Calculated properties

Task: estimate the PBEsol result for MnBi(11-20) surface in P6$_{3}$/mmc (6.3 Å film).
Answer: theoretical electronic band gap 0.0 eV
In experiments on bulk MnBi (low-temperature phase, NiAs type, P63/mmc), the band gap is 0 eV (metallic, no gap).

Q: What does PBE0@PBE give for SrZnPF(100) surface in P4/nmm (8.1 Å film)?
A: The theoretical electronic band gap is 2.7 eV.

Q: What does HSEsol give for ordered Al$_{0.5}$In$_{0.5}$N in P-4m2?
A: The theoretical electronic band gap is 2.2 eV.
As measured, Al0.5In0.5N (alloy, wurtzite, P63mc) has an optical gap of 2.56 eV (film, sputtered on sapphire, degenerate n-type 10^20-10^21 cm-3, Burstein-Moss shifted).

Task: estimate the r2SCAN result for the (010) surface of orthorhombic NiGe in Pnma (3.4 Å film).
Answer: theoretical electronic band gap 0.0 eV

Task: estimate the rSCAN result for brizziite (NaSbO$_{3}$).
Answer: theoretical electronic band gap 3.5 eV
Experiment gives it a band gap of 3.6 eV (ilmenite).

Q: What does HSEsol give for diamond cubic Si(111) surface (18.8 Å film, hydrogen-capped)?
A: The theoretical electronic band gap is 1.4 eV.
Experiment gives bulk Si (diamond, Fd-3m) a band gap of 1.11 eV (298 K).

Q: What does PBE0 give for ordered AgAl$_{0.5}$Ga$_{0.5}$Te$_{2}$ in I-4?
A: The theoretical electronic band gap is 2.2 eV.

Task: estimate the LDA result for MgCo6Si2Ge4 in P-6m2.
Answer: theoretical electronic band gap 0.0 eV

Q: What does HSE06@PBE give for SnGeO4 in Pmn21?
A: The theoretical electronic band gap is 2.4 eV.

Q: What does PBEsol give for the (110) surface of Ge in Ia-3 (7.4 Å film, hydrogen-capped)?
A: The theoretical electronic band gap is 0.6 eV.

Q: What does HSEsol give for ordered Cd$_{0.25}$Zn$_{0.75}$O(11-20) surface in P3m1 (8.2 Å film)?
A: The theoretical electronic band gap is 2.4 eV.
As measured, Cd0.25Zn0.75O (alloy, P63mc) has a band gap of 2.46 eV (film, near-band-edge luminescence).

Q: What does HSE03 give for a two-dimensional (2D) nanosheet of ScFeCl$_{6}$?
A: The theoretical electronic band gap is 2.9 eV.

Task: estimate the r2SCAN result for In$_{3}$Al$_{3}$AsPSb$_{4}$ in Cm (remark: doubtful: so small a gap may close between the k-points).
Answer: theoretical electronic band gap 0.1 eV

Task: estimate the optB86b-vdW result for a sheet of TiSnSSe3 in Cm (2 layers).
Answer: theoretical electronic band gap 0.0 eV

Task: estimate the PBEsol result for Ta$_{2}$Ga$_{3}$(100) surface in P4/m (9.5 Å film).
Answer: theoretical electronic band gap 0.0 eV

Task: estimate the PBE0 result for ordered Cd$_{0.6}$Hg$_{0.4}$S$_{0.8}$Se$_{0.2}$(11-20) surface in R3m (8.5 Å film).
Answer: theoretical electronic band gap 2.6 eV